{"compound": "BN", "space_group": "#42", "method": "rVV10", "remark": "without LO-TO splitting", "highest optical phonon frequency at Γ [cm^-1]": 1327, "measured": "BN (hexagonal, AA' stacking, P63/mmc): highest zone-centre phonon = 1366 cm⁻¹ (Raman spectroscopy)"}
{"compound": "SrCaSb", "space_group": "#139", "system": "at 8 GPa", "method": "r²SCAN", "lattice constant a [Å]": 4.609, "cell length c [Å]": 16.56, "density [g/cc]": 4.712, "average nearest-neighbor distance [Å]": 3.183, "shortest Ca–neighbor distance in the first coordination shell [Å]": 3.175, "longest Ca bond length in the first coordination shell [Å]": 3.699}
{"compound": "Ga5AlN6", "space_group": "#65", "system": "(001) in-plane biaxial strain of +2%", "method": "HISS", "calculated minimum direct band gap [eV]": 2.850}
{"compound": "BaAgP", "space_group": "#194", "method": "GGA-PBEsol", "volume per atom [Å3/atom]": 25.0, "measured": "volume = 25.76 Å³/atom (diffraction)"}
{"compound": "BeZnS2", "space_group": "#26", "method": "HSE06+BSE", "refractive index at 589 nm including excitonic effects": 2.526}
{"compound": "Hf3In2Al", "space_group": "#123", "method": "MACE-MPA-0 (machine-learned potential)", "lowest q = 0 optical phonon frequency ν_opt (minus sign if imaginary) [cm^-1]": 62.70}
{"compound": "YScAl4", "space_group": "#216", "method": "GGA-PBEsol", "Poisson's ratio (Hill)": 0.197, "polycrystalline longitudinal elastic wave velocity v_l [km/s]": 7.059, "isotropic aggregate V_S [km/s]": 4.337, "Θ_D (elastic) [K]": 535.6}
{"compound": "Zn2Sn2SSe2Te", "space_group": "#25", "method": "MS-B86bl", "DOS within ~0.2 eV of E_F [states/eV per atom]": 0.244}
{"compound": "SnPb5C2", "space_group": "#82", "method": "HSE", "DOS within ~0.4 eV of E_F [states/eV per atom]": 0.204}
{"compound": "InAl2GaAs2Sb2", "space_group": "Pm", "system": "-0.75% biaxial strain in the (010) plane", "method": "r²SCAN", "remark": "without LO-TO splitting", "highest optical phonon frequency at Γ [cm^-1]": 361}
{"compound": "Pt4Pd6LiAu", "space_group": "#139", "method": "BEEF-vdW", "volume per atom [Å3/atom]": 15.8}
{"compound": "La2WN4", "space_group": "#70", "method": "GGA-PBEsol", "hole effective mass m_h* harmonically averaged over directions [m0]": 1.284, "VRH shear modulus G [GPa]": 35.93, "aggregate Young's modulus Y (VRH) [GPa]": 98.09, "Poisson's ratio (Hill)": 0.365, "polycrystalline longitudinal elastic wave velocity v_l [km/s]": 4.784}